formula, space group, case, lab value, functional, remark, result
V2Ru3In, "P4/mmm, no. 123", -, -, DFT-PBEsol, -, resistivity from phonons at 300 K (in the basal plane) 53.67 μΩ cm; resistivity from phonons at 300 K (along c) 517.2 μΩ cm; electron-phonon coupling constant λ 1.079; electrons' mean free path at 300 K 2.579 nm
h-ZrRuP, P-62m, -, "electron–phonon coupling constant 0.79 (by McMillan's formula, from Tc and the specific-heat Debye temperature)", DFT-PBEsol, doubtful, resistivity from phonons at 300 K (in the basal plane) 376.7 μΩ cm; resistivity from phonons at 300 K (along c) 74.91 μΩ cm; electron-phonon coupling constant λ 1.784; electrons' mean free path at 300 K 1.088 nm
Rh2PdAl, "I4/mmm, no. 139", at the lattice parameters of Rh2PdSn, -, DFT-PBEsol, -, resistivity from phonons at 300 K (in the basal plane) 69.29 μΩ cm; resistivity from phonons at 300 K (along c) 83.08 μΩ cm; electron-phonon coupling constant λ 0.872; electrons' mean free path at 300 K 1.780 nm
Nb3CN2, "P-62m, no. 189", -, -, DFT-r2SCAN, doubtful: two programs disagree under PBEsol, resistivity from phonons at 300 K (in the basal plane) 26.66 μΩ cm
BaSrPd2Zn2, P-3m1, -, -, DFT-r2SCAN, -, resistivity from phonons at 300 K (in the basal plane) 11.53 μΩ cm; resistivity from phonons at 300 K (along c) 51.10 μΩ cm; electron-phonon coupling constant λ 0.267; electrons' mean free path at 300 K 12.63 nm
ordered Al0.5In0.5Ni, "P63/mmc, no. 194", -, -, DFT-r2SCAN, -, resistivity from phonons at 300 K (in the basal plane) 5.728 μΩ cm; resistivity from phonons at 300 K (along c) 7.243 μΩ cm; electron-phonon coupling constant λ 0.188; electrons' mean free path at 300 K 16.25 nm
Hf2CCd, "R3m, no. 160", at the lattice parameters of Hf2CSn, -, DFT-PBEsol, -, resistivity from phonons at 300 K (in the basal plane) 29.29 μΩ cm; resistivity from phonons at 300 K (along c) 103.9 μΩ cm; electron-phonon coupling constant λ 0.582; electrons' mean free path at 300 K 4.567 nm
Sc2SnN, "R-3m, no. 166", -, -, DFT-r2SCAN, -, resistivity from phonons at 300 K (in the basal plane) 13.18 μΩ cm; resistivity from phonons at 300 K (along c) 51.71 μΩ cm; electron-phonon coupling constant λ 0.226; electrons' mean free path at 300 K 11.50 nm
Pd5AuIn2, "I4/mmm, no. 139", -, -, DFT-r2SCAN, -, resistivity from phonons at 300 K (in the basal plane) 10.20 μΩ cm; resistivity from phonons at 300 K (along c) 7.436 μΩ cm; electron-phonon coupling constant λ 0.162; electrons' mean free path at 300 K 19.02 nm
Ti2HfZn, "I4/mmm, no. 139", at the lattice parameters of Ti2NbZn, -, DFT-r2SCAN, -, resistivity from phonons at 300 K (in the basal plane) 46.95 μΩ cm; resistivity from phonons at 300 K (along c) 50.44 μΩ cm; electron-phonon coupling constant λ 0.280; electrons' mean free path at 300 K 4.970 nm
V5MoSi2, "P-4m2, no. 115", -, -, DFT-r2SCAN, doubtful, resistivity from phonons at 300 K (in the basal plane) 169.4 μΩ cm; resistivity from phonons at 300 K (along c) 229.8 μΩ cm; electron-phonon coupling constant λ 1.404; electrons' mean free path at 300 K 0.866 nm
SrPd2Si2, I4/mmm, -, -, DFT-r2SCAN, -, resistivity from phonons at 300 K (in the basal plane) 26.24 μΩ cm; resistivity from phonons at 300 K (along c) 19.05 μΩ cm; electron-phonon coupling constant λ 0.578; electrons' mean free path at 300 K 5.345 nm
Ti2AlC, "R3m, no. 160", -, "Ti2AlC (211 MAX phase, P63/mmc): resistivity 36 μΩ cm (300 K); Ti2AlC (P63/mmc): resistivity 22.6 μΩ cm (298 K, electrical conductivity)", DFT-r2SCAN, -, resistivity from phonons at 300 K (in the basal plane) 9.876 μΩ cm; resistivity from phonons at 300 K (along c) 89.99 μΩ cm; electron-phonon coupling constant λ 0.158; electrons' mean free path at 300 K 14.13 nm
Y3Ru2Cd, "P4/mmm, no. 123", -, -, DFT-r2SCAN, doubtful, resistivity from phonons at 300 K (in the basal plane) 15.12 μΩ cm; electron-phonon coupling constant λ 0.416
TiPd4, "I4/m, no. 87", at the lattice parameters of TiCu4, -, DFT-PBEsol, -, resistivity from phonons at 300 K (in the basal plane) 34.10 μΩ cm; resistivity from phonons at 300 K (along c) 33.29 μΩ cm; electron-phonon coupling constant λ 0.291; electrons' mean free path at 300 K 4.856 nm
LaRhAl5, "P4/mmm, no. 123", -, -, DFT-r2SCAN, -, resistivity from phonons at 300 K (in the basal plane) 10.11 μΩ cm; resistivity from phonons at 300 K (along c) 27.17 μΩ cm; electron-phonon coupling constant λ 0.268; electrons' mean free path at 300 K 14.38 nm
Y4AsS3, "I4/mmm, no. 139", -, -, DFT-r2SCAN, -, resistivity from phonons at 300 K (in the basal plane) 21.11 μΩ cm; resistivity from phonons at 300 K (along c) 23.00 μΩ cm; electron-phonon coupling constant λ 0.466; electrons' mean free path at 300 K 6.199 nm
ScTe, "P4/nmm, no. 129", -, -, DFT-r2SCAN, -, resistivity from phonons at 300 K (in the basal plane) 58.54 μΩ cm; resistivity from phonons at 300 K (along c) 576.4 μΩ cm; electron-phonon coupling constant λ 0.797; electrons' mean free path at 300 K 2.373 nm
BaPtGe3, "I4mm, no. 107", -, -, DFT-r2SCAN, -, resistivity from phonons at 300 K (in the basal plane) 18.59 μΩ cm; resistivity from phonons at 300 K (along c) 28.09 μΩ cm; electron-phonon coupling constant λ 0.406; electrons' mean free path at 300 K 9.118 nm
Nb4TaC2N3, "P-6m2, no. 187", -, -, DFT-r2SCAN, -, resistivity from phonons at 300 K (in the basal plane) 24.65 μΩ cm; resistivity from phonons at 300 K (along c) 291.1 μΩ cm; electron-phonon coupling constant λ 0.447; electrons' mean free path at 300 K 4.647 nm
VTa3Nb2C3, P3m1, -, -, DFT-r2SCAN, -, resistivity from phonons at 300 K (in the basal plane) 24.09 μΩ cm; resistivity from phonons at 300 K (along c) 24.89 μΩ cm; electron-phonon coupling constant λ 0.213; electrons' mean free path at 300 K 12.84 nm
Sc2Ge, "P4/nmm, no. 129", at the lattice parameters of Ti2Ge, -, DFT-r2SCAN, -, resistivity from phonons at 300 K (in the basal plane) 39.63 μΩ cm; resistivity from phonons at 300 K (along c) 57.52 μΩ cm; electron-phonon coupling constant λ 0.303; electrons' mean free path at 300 K 5.280 nm
BaZnGeSi2, I-4m2, -, -, DFT-r2SCAN, -, resistivity from phonons at 300 K (in the basal plane) 30.10 μΩ cm; resistivity from phonons at 300 K (along c) 402.7 μΩ cm; electron-phonon coupling constant λ 0.855; electrons' mean free path at 300 K 4.799 nm
CuInSn, "P63mc, no. 186", at the lattice parameters of AuInSn, -, DFT-r2SCAN, -, resistivity from phonons at 300 K (in the basal plane) 30.24 μΩ cm; resistivity from phonons at 300 K (along c) 40.68 μΩ cm; electron-phonon coupling constant λ 1.315; electrons' mean free path at 300 K 3.502 nm